Simulation summary

crystal & symmetry & case & method & remark & result & lab value \\
\hline
zinc-blende GaP & - & Ta$_{\mathrm{Ga}}$ defect, 1 in 16 & HSE & doubtful & computed width of the largest electronic gap close to E$_F$ 1.175 eV & undoped GaP (zinc blende, F-43m): band gap 2.26 eV (indirect) \\
LiC$_2$H$_3$O$_5$ & P1 & - & CAM-B3LYP & - & computed width of the largest electronic gap close to E$_F$ 8.541 eV; computed HOMO-LUMO gap 8.541 eV & - \\
Ga$_6$As$_5$Sb & P3m1 & - & HISS & - & computed width of the largest electronic gap close to E$_F$ 0.676 eV; computed HOMO-LUMO gap 0.676 eV & - \\
CaIrO3-type MgGeO$_3$ & - & - & DD-PBE0 & - & computed width of the largest electronic gap close to E$_F$ 5.804 eV; computed HOMO-LUMO gap 5.804 eV & MgGeO3 (Pbca): optical gap 5.68 eV (polycrystal, 295 K, diffuse reflectance) \\
SnSr$_2$O$_4$ & Cmce & As$_{\mathrm{O}}$ defect (4-fold site), 1 in 16 & HSE & doubtful: a hybrid seldom loses a moment, so this one has probably kept a false state from its start & computed width of the largest electronic gap close to E$_F$ 1.676 eV; computed HOMO-LUMO gap 0.000 eV; total spin magnetic moment of the cell 0.000 μ_B; largest on-site spin moment 0.000 μ_B & undoped SnSr2O4 (Cmce): optical gap 4.6 eV (roughly, at an unstated temperature, by optical absorption) \\
VAg$_3$Se$_4$ & P$\bar{4}$3m & Se$_{\mathrm{Ag}}^{0}$ defect, 32-atom cell & HSE & - & computed width of the largest electronic gap close to E$_F$ 0.780 eV; computed HOMO-LUMO gap 0.780 eV; total spin magnetic moment of the cell 1 μ_B; largest on-site spin moment 0.978 μ_B & - \\
ZrY$_2$MgO$_6$ & P2$_1$/c & V$_{\mathrm{O}}^{0}$ defect (site 2 of 3), 40-atom cell & DD-RSH-CAM & - & computed width of the largest electronic gap close to E$_F$ 4.136 eV; computed HOMO-LUMO gap 3.151 eV & - \\
ordered In$_{0.5}$Al$_{0.5}$As$_{0.5}$Sb$_{0.5}$ & P3m1 & - & HSE & - & computed width of the largest electronic gap close to E$_F$ 0.617 eV; computed HOMO-LUMO gap 0.617 eV & - \\
Mn$_3$Pb$_3$P$_2$TeO$_{14}$ & P321 & Si$_{\mathrm{P}}$ defect, 1 in 4 & GGA-PBEsol & not the ground state & computed width of the largest electronic gap close to E$_F$ 0.666 eV; computed HOMO-LUMO gap 0.666 eV & - \\
Cu$_3$TeS$_3$F & R3m & - & vdW-DF3-opt1 & - & computed width of the largest electronic gap close to E$_F$ 0.309 eV; computed HOMO-LUMO gap 0.309 eV & - \\
wolframite-type InVO4 & P2/c & Bi substituting for In, 1 in 4 & HSE & - & computed width of the largest electronic gap close to E$_F$ 2.470 eV; computed HOMO-LUMO gap 2.470 eV & - \\
AlMnY$_3$S$_7$ & P6$_3$ & Bi$_{\mathrm{S}}$ defect (site 3 of 3), 1 in 14 & HSE & not the ground state & computed width of the largest electronic gap close to E$_F$ 0.982 eV; computed HOMO-LUMO gap 0.982 eV; total spin magnetic moment of the cell 9 μ_B; largest on-site spin moment 4.375 μ_B & - \\
SnCdSiO$_5$ & C2/c & - & HISS & - & computed width of the largest electronic gap close to E$_F$ 5.389 eV; computed HOMO-LUMO gap 5.389 eV & - \\
ordered Cd$_{0.5}$Zn$_{0.5}$S$_{0.5}$Se$_{0.5}$ & R3m & V$_{\mathrm{Se}}^{0}$ defect (site 3 of 4), 48-atom cell & B3LYP & - & computed width of the largest electronic gap close to E$_F$ 1.720 eV; computed HOMO-LUMO gap 1.720 eV & Cd0.5Zn0.5S0.5Se0.5 (wurtzite, P63mc): band gap 2.45 eV (film, 300 K, optical transmission) \\
ordered Ga$_{0.625}$Al$_{0.375}$As$_{0.125}$Sb$_{0.875}$ & Pmm2 & Sn$_{\mathrm{Al}}$ defect (site 2 of 3), 1 in 6 & HSE & - & computed width of the largest electronic gap close to E$_F$ 0.746 eV; computed HOMO-LUMO gap 0.000 eV & - \\
ScBi3S6 & P21/m & neutral Bi-on-Sc antisite, 40-atom cell & MS-B86bl & - & computed width of the largest electronic gap close to E$_F$ 1.187 eV; computed HOMO-LUMO gap 1.187 eV & - \\
413 MAX phase AlTi$_4$N$_3$ & - & In$_{\mathrm{Al}}$ defect, 12.5% In & LC-ωPBE & doubtful & computed width of the largest electronic gap close to E$_F$ 2.133 eV; computed HOMO-LUMO gap 2.133 eV & undoped AlTi4N3 (P63/mmc): band gap 0 eV (a metal, no gap) \\
IrY$_6$O$_{12}$ & R$\bar{3}$ & Hf$_{\mathrm{Y}}$ defect, 1 in 12 & vdW-DF2 & doubtful: the run may have ended in a false, metastable or unconverged electronic or spin state & computed width of the largest electronic gap close to E$_F$ 2.701 eV; computed HOMO-LUMO gap 0.000 eV & - \\
ordered Sc$_{0.5}$Ga$_{0.25}$Al$_{0.25}$N & I$\bar{4}$ & - & HISS & - & computed width of the largest electronic gap close to E$_F$ 4.574 eV; computed HOMO-LUMO gap 4.574 eV & - \\
CuRhF6 & P-31c & - & HSE & - & computed width of the largest electronic gap close to E$_F$ 2.400 eV; computed HOMO-LUMO gap 1.434 eV; largest on-site spin moment 1.221 μ_B & - \\
La$_2$CaO$_4$ & Fd$\bar{3}$m & V$_{\mathrm{O}}^{0}$ defect, 28-atom cell & r²SCAN50 & - & computed width of the largest electronic gap close to E$_F$ 4.642 eV; computed HOMO-LUMO gap 3.246 eV & - \\
antifluorite Mg$_2$C & - & Ir$_{\mathrm{Mg}}$ defect, 1 in 32 & r²SCAN+D3(BJ) & - & computed width of the largest electronic gap close to E$_F$ 0.811 eV; computed HOMO-LUMO gap 0.000 eV & - \\
CsCaMnCl6 & C2 & O substituting for Cl (site 1 of 3), 1 in 18 & r²SCAN & - & computed width of the largest electronic gap close to E$_F$ 0.944 eV; computed HOMO-LUMO gap 0.656 eV & - \\
FeSi2 & Cmce & - & HSE & - & computed width of the largest electronic gap close to E$_F$ 1.655 eV; computed HOMO-LUMO gap 1.655 eV & band gap 0.89 eV (β, direct, optical absorption) \\